DFT results

crystal  symmetry  system  functional  remark  result  measured
Na2Ga2GeS6  Fdd2  -  GGA-PBEsol  -  average volume per atom 23.4 Å3/atom  volume 23.31 Å³/atom (293 K, diffraction)
FeTe2O5Br  P21/c  -  r2SCANh  -  formation energy per atom -1.18 eV atom⁻¹  -
rock-salt SrSe  Fm-3m  -  MS2  without LO-TO splitting  highest-frequency Γ mode without LO–TO splitting 139 cm^-1  zone-centre TO phonon 141 cm⁻¹
Co2TiGa  Fm-3m  -  rVV10  -  spin moment at the Co site 0.62 μB  -
metallic silver  -  -  HSEsol  -  single-crystal elastic constant C33 130 GPa; single-crystal elastic constant C44 51.8 GPa; single-crystal elastic constant C66 51.8 GPa  C44 46.12 GPa (fcc, single crystal, 300 K)
layered perovskite lanthanum dititanate  P21, monoclinic  -  revPBE+D3  -  ε(0) 58.9  static permittivity 47 (ceramic, at 7.8 GHz)
calcium subnitride  R-3m, rhombohedral  -  rVV10  -  formation energy per atom -0.87 eV atom⁻¹  -
cadmium thioindate  Fd-3m, cubic  -  r2SCAN+D3  -  electronic contribution to the dielectric constant 6.34  electronic permittivity 6.5
Mn2Ta Laves phase  -  -  OFR2  in its own antiferromagnetic order  net magnetization 0.00 Bohr magnetons per atom  -
CdSiO3  P21/c  -  HSE  -  formation energy per atom -2.23 eV atom⁻¹  formation enthalpy -1189 kJ/mol (monoclinic, 298 K)
Re2P  Pnma  -  revPBE+D3  -  formation energy per atom -0.45 eV atom⁻¹  -
rutile iron difluoride  P42/mnm, tetragonal  -  r²SCAN  -  theoretical smallest direct gap 1.32 eV  -
monoclinic MoO2  P21/c  -  MS2  -  average volume per atom 10.9 Å3/atom  volume 10.83 Å³/atom (diffraction)
CrO6Sc3  R-3, rhombohedral  -  BEEF-vdW  -  average volume per atom 11.7 Å3/atom  -
NbBr5  P-1  -  PBE0  -  cell length a 7.269 Å; cell parameter along the b axis 7.838 Å; c lattice constant 10.215 Å; α 110.08 °; crystallographic angle β 90.52 °; γ 116.25 °  -
Nd3Ni13B2  P6/mmm  -  r2SCANh  -  formation energy per atom -0.34 eV atom⁻¹  -
hübnerite (manganese tungsten oxide)  -  -  r2SCANh  -  single-crystal elastic constant C33 280 GPa; single-crystal elastic constant C44 65.8 GPa; single-crystal elastic constant C66 34.2 GPa  -
ZnAl2O4 spinel  Fd-3m  -  GGA-PBE  -  formation energy per atom -2.60 eV atom⁻¹  formation enthalpy -493.6 kcal/mol, or -3.058 eV/atom (gahnite, 298 K)
CsCl-type RuZr  -  -  r2SCAN+D3  -  average volume per atom 17.1 Å3/atom  volume 17.16 Å³/atom (diffraction)
CsCuS6  P-1, triclinic  -  PBE0  -  average volume per atom 28.2 Å3/atom  volume 25.24 Å³/atom (diffraction)
trinickel silicide  Pm-3m, cubic  -  r2SCAN+D4  -  formation energy per atom -0.46 eV atom⁻¹  formation enthalpy -149 kJ/mol (298 K)
filled skutterudite LaRu4Sb12  -  -  r²SCAN  -  single-crystal elastic constant C33 208 GPa; single-crystal elastic constant C44 45.4 GPa; single-crystal elastic constant C66 45.4 GPa  -
CoBr2  P-3m1  -  BEEF-vdW  in its own antiferromagnetic order  net magnetization 0.00 Bohr magnetons per atom  -
uranium diarsenide  P4/nmm, tetragonal  -  MS2  -  average volume per atom 20.5 Å3/atom  volume 21.15 Å³/atom (diffraction)
gamma-CsPbI3  Pnma  on the r2SCAN+rVV10 structure  PBE0  -  theoretical band gap 2.93 eV  -
tetragonal BiOCl  P4/nmm  -  SCAN  without LO-TO splitting  highest-frequency Γ mode without LO–TO splitting 482 cm^-1  -
A15 Nb3Sn  Pm-3n  -  B3LYP  -  net magnetization 0.00 Bohr magnetons per atom  -
rocksalt yttrium(III) nitride  Fm-3m, cubic  -  HSE06+D3  -  theoretical band gap 1.03 eV  band gap 1.5 eV
Pb2VO2(SeO3)2Cl  P21  -  r2SCAN+rVV10  -  formation energy per atom -1.51 eV atom⁻¹  -
AlN3Ti4  P63/mmc, hexagonal  -  optB88-vdW  the same as without the splitting, since it is a metal in optB88-vdW  highest zone-centre mode frequency (LO/TO splitting included) 602 cm^-1  -
orthorhombic barium dibromide  -  -  r²SCAN  -  average volume per atom 34.5 Å3/atom  volume 33.90 Å³/atom (diffraction)
DyGG  Ia-3d, cubic  -  r2SCAN0  -  formation energy per atom -2.90 eV atom⁻¹  -